DFT results

tetragonal In1 O6 Sr2 Ta1 [I4/m, #87] / r²SCANh / computed minimum vertical gap between the valence and conduction bands: 5.81 eV / ρ: 7.06 g/cm^3 / decomposition energy ΔE$_d$ (compound minus competing phases): 7 meV per atom [experimental value: In1 O6 Sr2 Ta1 (P21/c): band gap 3.84 eV (powder, diffuse reflectance)]
BaMgTeSe [P63mc] / HSE / computed minimum vertical gap between the valence and conduction bands: 3.18 eV
MgO2 [Pa-3] / r²SCANh / computed minimum vertical gap between the valence and conduction bands: 6.12 eV / ρ: 3.34 g/cm^3 [experimental value: density 3.3 g/cm³; MgO2 (Pa-3): optical gap 4.41 eV (nanostructure, UV-Vis absorption)]
K2ZnBr4 [P21] / HSE / computed minimum vertical gap between the valence and conduction bands: 5.04 eV
monoclinic Ir1 Nb1 O6 Sr2 [P2$_1$/m, #11] / HSE / computed minimum vertical gap between the valence and conduction bands: 1.89 eV
tetragonal Co1 O4 Te1 [I4$_1$md, #109] / HSE / computed minimum vertical gap between the valence and conduction bands: 0.62 eV / ρ: 6.27 g/cm^3 [experimental value: Co1 O4 Te1 (dirutile-type monoclinic, P21/c): band gap 2.42 eV (optical absorption spectroscopy)]
monoclinic Br1 N3 S4 [P2$_1$/m, #11] / HSE / computed minimum vertical gap between the valence and conduction bands: 2.05 eV
tetragonal Bi2 O1 Sr4 [I4/mmm, #139], spin-paired calculation / r²SCAN / computed minimum vertical gap between the valence and conduction bands: 1.43 eV
kesterite Cu2ZnGeS4 / HSE / computed minimum vertical gap between the valence and conduction bands: 1.95 eV [experimental value: band gap 2.07 eV (300 K, optical transmission)]
trigonal As2 I9 Rb3 [P$\bar{3}$m1, #164] / HSE / computed minimum vertical gap between the valence and conduction bands: 1.90 eV
Bi2AuO4Br [P4/mbm] / HSE / computed minimum vertical gap between the valence and conduction bands: 2.55 eV
orthorhombic Hf2 Lu1 O6 Rb1 [Pmc2$_1$, #26] / HSE / computed minimum vertical gap between the valence and conduction bands: 6.01 eV
Rb2TlAlF6 [F-43m] / HSE / computed minimum vertical gap between the valence and conduction bands: 7.05 eV / ρ: 4.79 g/cm^3 / decomposition energy ΔE$_d$ (compound minus competing phases): 15 meV per atom
monoclinic Cs2 Na1 S4 Ta1 [P2$_1$/m, #11] / HSE / computed minimum vertical gap between the valence and conduction bands: 3.84 eV
cubic perovskite CsHgF$_3$ [Pm$\bar{3}$m, #221] / HSE / computed minimum vertical gap between the valence and conduction bands: 4.97 eV
tetragonal Al2 Ge3 Os3 [P$\bar{4}$n2, #118] / HSE / computed minimum vertical gap between the valence and conduction bands: 1.57 eV